{"formula": "Ti2GaN", "sg": "P63/mmc", "xc": "DFT-LDA", "DOS near EF (about ±0.4 eV) [states/eV per atom]": 0.431}
{"formula": "wurtzite-stannite Li₂CdGeS₄", "case": "neutral cadmium-site vacancy (V_Cd), 32-atom cell, from the pure elements", "xc": "HSE", "formation energy [eV]": 4.91}
{"formula": "Pt₇PdGe₂Si₆", "sg": "Pm, #6", "case": "neutral platinum self-interstitial (Ptᵢ), 32-atom cell, from the pure elements", "xc": "AM05", "remark": "doubtful: it includes the strain energy of another functional's geometry", "formation energy [eV]": 1.21}
{"formula": "MgP₂", "sg": "P4₃2₁2, #96", "case": "beryllium atom occupying a magnesium lattice site (Be_Mg), 1 in 16", "xc": "r2SCAN0", "theoretical largest energy gap near the Fermi level [eV]": 2.866, "theoretical energy gap between occupied and unoccupied states [eV]": 2.866}
{"formula": "TaCoAl₂", "sg": "P4/mmm, #123", "case": "(110) facet, 12.0 Å film", "xc": "DFT-LDA", "DOS near EF (about ±0.2 eV) [states/eV per atom]": 0.578, "spin polarization around the Fermi energy [%]": -7.19, "max. atomic spin moment ms [μ_B]": 0.425}
{"formula": "Zn2PN3", "sg": "Cmc21", "case": "Sb substituting for N (next to 1 P), 1 in 18", "xc": "HSE", "theoretical largest energy gap near the Fermi level [eV]": 2.489, "theoretical energy gap between occupied and unoccupied states [eV]": 2.489, "experimental value": "undoped Zn2PN3 (Cmc21): band gap = 3.8 eV (powder, 295 K, diffuse reflectance)"}
{"formula": "CoPdNi₂Si₄", "sg": "Pm, #6", "xc": "HSE", "remark": "doubtful: it includes the strain energy of another functional's geometry", "E_f [eV per atom]": -0.49}
{"formula": "ZrSi₂", "sg": "C2/c, #15", "case": "lithium atom occupying a silicon lattice site (Li_Si) (next to 4 Si and 4 Zr), 1 in 20", "xc": "r2SCAN+SOC", "DOS near EF (about ±0.4 eV) [states/eV per atom]": 0.226}
{"formula": "Al3InPAsSb2", "sg": "Amm2", "xc": "r²SCAN", "directionally averaged hole effective mass (harmonic mean) [mₑ]": 0.215, "arithmetic mean of the Voigt and Reuss shear moduli [GPa]": 34.94, "E_Hill [GPa]": 88.39, "excess enthalpy over a mechanical mixture of Amm2 Al₄PAsSb₂ and Amm2 In₄PAsSb₂ [meV/atom]": 20.22, "Hill-averaged Poisson ratio": 0.265, "Vickers hardness HV from an empirical formula [GPa]": 5.275}
{"formula": "Sc₂Pt₂Ga₃Al", "sg": "Cm, #8", "case": "(010) facet, 8.4 Å film", "xc": "GGA-PBEsol", "surface energy σ [J/m^2]": 1.71}
{"formula": "Ga₂Al₂P₃As", "sg": "P1, #1", "case": "neutral antisite phosphorus on the arsenic sublattice (P_As) (next to 2 Al and 2 Ga), 32-atom cell", "xc": "LAK", "theoretical largest energy gap near the Fermi level [eV]": 2.135, "theoretical energy gap between occupied and unoccupied states [eV]": 2.135}
{"formula": "Ru₂CoNiGe₄", "sg": "Cm, #8", "case": "(010) facet, 9.3 Å film", "xc": "vdW-DF-cx", "remark": "doubtful: it includes the strain energy of another functional's geometry", "surface energy σ [J/m^2]": 1.91}
{"formula": "MgCo₆SbAs₃", "sg": "P-6m2, #187", "case": "neutral antisite antimony on the cobalt sublattice (Sb_Co) (4-fold site), 33-atom cell", "xc": "GGA-PBEsol", "DOS near EF (about ±0.4 eV) [states/eV per atom]": 0.713, "total spin magnetic moment of the cell [μ_B]": 0.000, "max. atomic spin moment ms [μ_B]": 0.000, "spin polarization around the Fermi energy [%]": -5.56}
{"formula": "Hf₂MoO₆", "sg": "C2/m, #12", "xc": "GGA-PBEsol", "incompressibility [GPa]": 239}
{"formula": "MgTiPdIn", "sg": "P4mm, #99", "xc": "PET-OMat-S (machine-learned potential)", "arithmetic mean of the Voigt and Reuss shear moduli [GPa]": 35.71, "E_Hill [GPa]": 92.51, "C11 [GPa]": 111.1, "C12 [GPa]": 57.20, "C13 [GPa]": 58.73, "C33 [GPa]": 106.9}
{"formula": "CoPtNi2", "sg": "I4/mmm", "case": "Cu substituting for Co, 1 in 8", "xc": "GGA-PBEsol", "DOS near EF (about ±0.4 eV) [states/eV per atom]": 1.303, "spin polarization around the Fermi energy [%]": -55.21, "total spin magnetic moment of the cell [μ_B]": 25.34, "max. atomic spin moment ms [μ_B]": 1.859}